formula; symmetry; case; theory; remark; result; measured
rhombohedral C4 F6; #166; at 4.5 GPa; MACE-MPA-0+D3(BJ) (machine-learned potential); -; average volume per atom 11.5 Å³/atom; -
tetragonal Sb1 Sc1 Y1; #139; -; PET-OMat-S (machine-learned potential); -; "polycrystalline shear modulus in the Voigt-Reuss-Hill approximation 40.18 GPa; Hill-averaged Young's modulus 100.6 GPa; single-crystal elastic constant C11 103.7 GPa; single-crystal elastic constant C12 47.19 GPa; single-crystal elastic constant C13 44.02 GPa; single-crystal elastic constant C33 134.3 GPa"; -
thortveitite-type Sc2Si2O7; -; at 10 GPa; GW (G0W0@HSE06); -; "E_onset (α = 10 μm⁻¹) 8.957 eV; reflectivity at 589 nm 6.505 %; n(589 nm) 1.685; imaginary refractive index (589 nm) 0.000; n(193 nm) 1.827; imaginary refractive index (193 nm) 0.000"; Sc2Si2O7 (thortveitite, C2/m) at ambient pressure: refractive index 1.793 (single crystal, at 589 nm, middle principal value)
rhombohedral In1 La1 S2; #166; at 1.5 GPa; TM; -; hole conductivity effective mass (directional harmonic mean) 0.361 m0; -
MoF6; Im-3m; at 6 GPa; MN15-L; doubtful; hole conductivity effective mass (directional harmonic mean) 1.103 m0; -
tetragonal Co1 Ru3 Si5 W1; #99; +2.4% biaxial strain in the (001) plane; r2SCAN meta-GGA; -; "a-axis length 2.981 angstrom; unit-cell parameter c 14.27 angstrom; density ρ 8.987 g cm⁻³; average nearest-neighbor distance 2.529 angstrom; minimum first-shell distance around Ru 2.536 angstrom; largest Ru–ligand distance in the first coordination shell 3.006 angstrom"; -
orthorhombic CaZrO3; #62; at 12 GPa; HSE06 hybrid DFT; -; "a-axis length 5.662 angstrom; cell length b 7.831 angstrom; unit-cell parameter c 5.453 angstrom; density ρ 4.926 g cm⁻³; average nearest-neighbor distance 2.102 angstrom; minimum first-shell distance around O 2.060 angstrom"; "CaZrO3 (perovskite type, Pnma) at ambient pressure: density 4.621 g/cm³ (X-ray cell volume); CaZrO3 (perovskite, Pnma): a = 4.02 Å (pseudocubic cell, on the paper's own axes)"
FeCuAl; P4/nmm; spins up-up-down-down; PBEsol+SOC; -; magnetic moment per atom 0.00 μB per atom; -
CrB-type ScSi; -; -; WC; -; "average DOS within approximately ±0.2 eV of the Fermi level 0.520 states/eV per atom; mean carrier speed at the Fermi energy 4.296 10⁵ m/s"; -
triclinic C23H11F5Te2S2; #2; -; HSE06+D3(BJ); -; CBM effective mass 3.00 m0; -
alpha-alane (AlH3); -; at 5 GPa; r2SCAN meta-GGA; -; CBM effective mass 0.35 m0; -
α-SrAl2O4; -; -0.5% biaxial strain in the (010) plane; DFT (PBEsol); -; calculated bandgap energy 4.20 eV; unstrained SrAl2O4 (P21): band gap 6.5 eV
monoclinic Ni4 Te6 Ti1 Zr1; #6; -; M06-SX; -; calculated bandgap energy 0.00 eV; -
MnAu5; Pmmn; -; SevenNet-0 (machine-learned potential); -; lowest optical phonon frequency at Γ (imaginary shown as negative) 32.04 cm⁻¹; -
LiCdI3; C2/m; -1.6% uniaxial strain along [100]; rev-vdW-DF2; -; average volume per atom 36.8 Å³/atom; -
NiAs-type BaO; #194; -; HSE06 hybrid DFT; -; CBM effective mass 0.55 m0; BaO (phase not stated): electron mass 0.59 m_e (600 K, Hall mobility)
Pd2PTe3; P-3m1; -; DFT (PBEsol); -; average DOS within approximately ±0.4 eV of the Fermi level 0.414 states/eV per atom; -
tetragonal Bi4 Mg2 Ni4 Ti1 Zr1; #82; -; DFT-LDA; -; calculated lowest direct band-gap energy E_dir 0.314 eV; -
zincblende CdSe; #216; +2.25% uniaxial strain along [111]; HSE06 hybrid DFT; -; "a-axis length 6.168 angstrom; density ρ 5.421 g cm⁻³; average nearest-neighbor distance 2.667 angstrom; minimum first-shell distance around Se 2.667 angstrom; largest Se–ligand distance in the first coordination shell 2.682 angstrom; mean transverse normal strain -0.656 %"; "unstrained CdSe (zinc blende, F-43m): density 5.66 g/cm³; unstrained CdSe (β (cubic), F-43m): a = 6.05 Å"
monoclinic Pb1 Sn1 Te4 Zn2; #12; on the lattice of CdSnZn2Te4; HSE06 hybrid DFT; -; calculated bandgap energy 0.00 eV; -
rhombohedral Ir1 O3 Ti1; #166; -; DFT (PBEsol); doubtful; "average DOS within approximately ±0.2 eV of the Fermi level 0.778 states/eV per atom; highest spin moment of any atom 0.880 μ_B"; -
wurtzite ZnTe; P63mc; +1% uniaxial strain along [11-20]; DFT (PBEsol); -; "hole conductivity effective mass (directional harmonic mean) 0.237 m0; strain energy per atom 0.456 meV per atom; longitudinal stress in uniaxial tension (+) or compression (−) 0.644 GPa"; unstrained ZnTe (F-43m): hole mass 0.65 m_e (298 K)
monoclinic O11 P2 Sr1 Ta2; #8; -; HSE06 hybrid DFT; -; average volume per atom 13.9 Å³/atom; -
Hf4MoIr3; I4/mmm; -; PET-OMat-S (machine-learned potential); -; "single-crystal elastic constant C44 75.51 GPa; Poisson's ratio (Hill) 0.337; longitudinal sound velocity v_l (polycrystalline) 4.244 km/s; S-wave velocity of the polycrystalline material 2.104 km/s; θ_D^el 270.3 K"; -
monoclinic Al2 Mg3 O8 Si1; #8; +1% biaxial strain in the (010) plane, other dimensions held; r2SCAN meta-GGA; -; CBM effective mass 0.37 m0; -
triclinic C24H22N2O4; #2; at 1.5 GPa; HSE06+D3(BJ); -; lowest optical phonon frequency at Γ (imaginary shown as negative) 37.91 cm⁻¹; -
YNiGe2; Cmcm; -; r2SCAN meta-GGA; -; E_form -0.76 eV/atom; -
orthorhombic Ge1 N1 O2 Sc1; #24; -; MACE-MPA-0 (machine-learned potential); without LO-TO splitting; top zone-centre optical mode 787 cm⁻¹; -
NbCo6Cu5; Cmmm; -; DFT (PBEsol); -; "longitudinal sound velocity v_l (polycrystalline) 5.739 km/s; S-wave velocity of the polycrystalline material 2.900 km/s; θ_D^el 431.5 K"; -
hexagonal Cd3 Ga3 Ge2 Pt1; #189; -; HSE06 hybrid DFT; doubtful; average DOS within approximately ±0.2 eV of the Fermi level 0.272 states/eV per atom; -
rhombohedral Cd5 S4 Se1; #160; +1% biaxial strain in the (0001) plane; r2SCAN meta-GGA; -; calculated bandgap energy 1.19 eV; -
thiourea (CH4N2S); #62; -1.2% uniaxial strain along [001]; PET-MAD-S 1.6+D3(BJ) (machine-learned potential); -; "strain energy per atom 0.077 meV per atom; longitudinal stress in uniaxial tension (+) or compression (−) -0.219 GPa"; -